When tantalum(V) oxide [#65] is calculated with GGA-PBE, the E_f is -2.85 eV atom⁻¹. In experiments on Ta2O5 (phase not stated), the formation enthalpy is -489 kcal/mol, or -3.029 eV/atom (298 K).
When Fe2PtNi9 [P4/mmm] is calculated with EAM (force field), the bulk modulus K is 176 GPa.
When tetragonal perovskite lead titanium oxide (-1.6% biaxial strain in the (110) plane) is calculated with PBE+U, the average volume per atom is 13.6 Å³/atom. Experiment gives unstrained PbTiO3 (P4mm) a volume of 12.63 Å³/atom (diffraction).
When WMoN2 [Cc] (-2% biaxial strain in the (001) plane) is calculated with r²SCAN, the cell parameter a is 5.623 Å, the unit cell dimension b is 9.838 Å, the length of lattice vector c is 5.746 Å, the mass density is 12.87 g/cm³, the mean nearest-neighbour (NN) spacing is 2.147 Å and the d_min(N–first shell) is 2.135 Å.
When GaIn2PAs2 [#44] is calculated with r²SCAN (remark: without LO-TO splitting), the highest phonon wavenumber at q = 0 (without LO–TO splitting) is 323 cm⁻¹.
We ran GGA-PBE on the barium lead zirconium oxide BaPbZr2O6 [#123] and found that its mass density is 6.932 g/cm³, its mean nearest-neighbour (NN) spacing is 2.275 Å, its cell parameter a is 4.211 Å, its length of lattice vector c is 8.416 Å and its ⟨dNN⟩ (Zr site, 6-fold coordination) is 2.105 Å.
We ran GFN1-xTB (tight binding) on Al5P2As3 [#160] and found that its GH is 32.01 GPa, its polycrystalline Young's modulus (Hill) is 83.04 GPa, its elastic constant C11 is 119.3 GPa, its elastic constant C12 is 47.52 GPa, its elastic constant C13 is 38.51 GPa and its elastic constant C33 is 126.6 GPa.
We ran GGA-PBE on K2Li3GaO4 [P21/c] and found that its d_min(K–first shell) is 2.732 Å and its longest center-to-vertex distance in the K coordination polyhedron is 3.089 Å.
When a 2D slab of BiSbI6 is calculated with HSE06, the E_vac − E_CBM is 3.94 eV.
We ran SevenNet-l3i5 (machine-learned potential) on the Mg-Zn-Cu compound MgZnCu [#74] (+2.4% uniaxial strain along [100]) and found that its average volume per atom is 15.5 Å³/atom.
We ran rev-vdW-DF2 on PbSi4C2Ge3 [#160] (+1.2% biaxial strain in the (0001) plane) and found that its strain perpendicular to the (0001) plane is -0.389 %.
We ran GGA-PBE on a 2D slab of zirconium(IV) sulfide (on the lattice of SnS2) and found that its ionization potential (IP) is 6.55 eV.
We ran MACE-MPA-0 (machine-learned potential) on the manganese niobium phosphide MnNbP2 [#164] and found that its lowest q = 0 optical phonon frequency ν_opt (minus sign if imaginary) is 180.6 cm⁻¹.
We ran GGA-PBE on the bismuth aluminum oxide Bi3AlO6 [#146] and found that its average volume per atom is 14.6 Å³/atom.
When the barium aluminum zirconium oxide BaAl2ZrO6 [#121] (on the lattice of SrAl2ZrO6) is calculated with GGA-PBE, the mean nearest-neighbour (NN) spacing is 2.000 Å and the ⟨dNN⟩ (Ba site, 20-fold coordination) is 2.901 Å.
When boron nitride [#194] (+3.6% biaxial strain in the (0001) plane) is calculated with optB88-vdW, the calculated energy gap is 3.05 eV. Measurements on unstrained BN (hexagonal, P63/mmc) find a band gap of 6.4 eV (approximate).
We ran LDA on Sr2HfTiO6 [P4/mmm] (+2% uniaxial strain along [100]) and found that its hole eff. mass (directional harmonic avg.) is 1.260 m_e.
We ran MACE-MPA-0 (machine-learned potential) on the calcium cobalt titanium oxide CaCo2TiO6 [#155] and found that its lowest q = 0 optical phonon frequency ν_opt (minus sign if imaginary) is -344.4 cm⁻¹.
When TaSi3C4 [#156] (+1.6% uniaxial strain along [0001]) is calculated with GFN1-xTB (tight binding), the average volume per atom is 12.0 Å³/atom.
We ran rigid-ion Morse (force field) on BST 50/50 [#123] (+1.5% uniaxial strain along [001]) and found that its average volume per atom is 12.5 Å³/atom.
When ScIn2AlO6 [P-6m2] is calculated with GGA-PBEsol, the effective mass of electrons is 0.27 m_e.
We ran GGA-PBE on tetragonal lithium metaborate and found that its cell parameter a is 4.213 Å, its length of lattice vector c is 6.611 Å, its mass density is 2.816 g/cm³ and its mean nearest-neighbour (NN) spacing is 1.613 Å. Experiment gives it a = 4.196, c = 6.511 Å (X-ray diffraction). Experiment gives LiBO2 (P21/c) a density of 2.18 g/cm³.
We ran SevenNet-0 (machine-learned potential) on Bi4PO4I [#12] and found that its bulk modulus K is 51 GPa.
When the scandium indium gallium nitride Sc2In3GaN6 [#99] (+1.2% uniaxial strain along [001]) is calculated with PET-OMAD-S (machine-learned potential), the average volume per atom is 11.7 Å³/atom.
We ran PBE+D3(BJ) on the hafnium zirconium sulfide Hf2ZrS6 [#12] (-4.5% biaxial strain in the (001) plane) and found that its calculated energy gap is 0.38 eV.
When Ge2ZrSnO6 [P4/mmm] is calculated with MACE-MPA-0 (machine-learned potential), the elastic constant C44 is 38.26 GPa.
We ran rVV10 on the Co-Ag-Al compound CoAgAl2 [#123] (+2% uniaxial strain along [001]) and found that its average volume per atom is 14.3 Å³/atom.
We ran GGA-PBEsol on niobium(IV) carbide [#187] and found that its elastic constant C13 is 145.4 GPa, its elastic constant C33 is 719.8 GPa, its elastic constant C44 is 46.28 GPa, its polarization-averaged intraband plasma energy is 5.499 eV, its basal-plane Drude plasma energy ħω_p is 5.641 eV and its c-axis unscreened plasma energy is 5.205 eV.
We ran GGA-PBEsol on L12 Ni3Pt [Pm-3m] and found that its net magnetic moment μ is 0.59 Bohr magnetons per atom. As measured, it has a saturation moment per atom of 0.415 μB (Cu3Au type, 0 K, ordered state).
We ran MACE-MPA-0 (machine-learned potential) on magnesium orthostannate [#55] and found that its E_f is -2.39 eV atom⁻¹.
When IrPtNi2Si4 [Pm] is calculated with GGA-PBE, the cell parameter a is 5.336 Å, the unit cell dimension b is 3.494 Å, the length of lattice vector c is 5.875 Å, the mass density is 9.354 g/cm³, the mean nearest-neighbour (NN) spacing is 2.366 Å and the cell angle beta (conventional cell) is 90.29 degrees.
When the strontium copper oxide SrCu2O3 [#65] is calculated with GGA-PBE, the density of states within about 0.2 eV of the Fermi energy is 0.311 states/eV per atom.